In4PAs3 (P3m1)
functional: r2SCAN
mean atomic volume: 27.8 Å³/atom

orthorhombic MnFeAl$_{3}$ (Cmcm, orthorhombic)
functional: AM05
remark: doubtful: it includes the strain energy of another functional's geometry
alloy formation enthalpy from the I4/mmm parent compounds Fe$_{2}$Al$_{3}$ and Mn$_{2}$Al$_{3}$: 17.85 meV per atom

tetragonal Zr$_{2}$CB (P4mm, tetragonal)
functional: r2SCAN
phonon-limited in-plane resistivity ρ$_{ab}$ at 300 K: 9.967 μΩ·cm
phonon-induced electrical resistivity in the c direction at 300 K: 27.25 μΩ·cm
electron-phonon interaction constant lambda: 0.322
electronic mean free path at T = 300 K: 11.17 nm

FeAs2 (Pnnm), at 8 GPa
functional: PBEsol
calculated direct gap E$_{g}$,dir: 0.512 eV

orthorhombic Ti$_{2}$NbAl$_{3}$ (Cmmm, orthorhombic)
functional: r2SCAN
calculated energy gap: 0.00 eV

monoclinic Cu$_{4}$Zr$_{2}$Se$_{3}$S$_{3}$ (Cm, monoclinic)
functional: PET-OMAD-S+D3(BJ) (machine-learned potential)
formation energy from the elements: -0.83 eV atom⁻¹

orthorhombic BaSeBr (Immm, orthorhombic), on the lattice of BaSeI
functional: r2SCAN
average nearest-neighbor distance ⟨d$_{NN}$⟩: 2.994 Å
avg. NN distance at the Br site (4 neighbors): 3.449 Å

cubic zinc telluride (ZnTe) (F-43m, cubic)
functional: LDA
mean atomic volume: 27.3 Å³/atom
measured: volume = 28.22 Å³/atom (diffraction)

rhombohedral KErS$_{2}$ (R-3m, rhombohedral)
functional: WC
remark: not the ground state
net spin moment: 0.75 μB per atom

orthorhombic TiIrRhPt (Pmmm, orthorhombic), +3% uniaxial strain along [100]
functional: r2SCAN
distance from Pt to its farthest first-shell neighbor: 2.755 Å
mean transverse strain ε$_{trans}$: -0.895 %

tetragonal Al$_{2}$PBi (I-42d, tetragonal), +1.5% uniaxial strain along [001]
functional: PBEsol
mean atomic volume: 25.5 Å³/atom

rhombohedral Na$_{2}$SrSnBr$_{6}$ (R3, rhombohedral)
functional: r2SCAN
remark: doubtful: two programs disagree under PBEsol
directional harmonic mean hole mass ⟨1/m$_{h}$*⟩⁻¹: 4.773 m0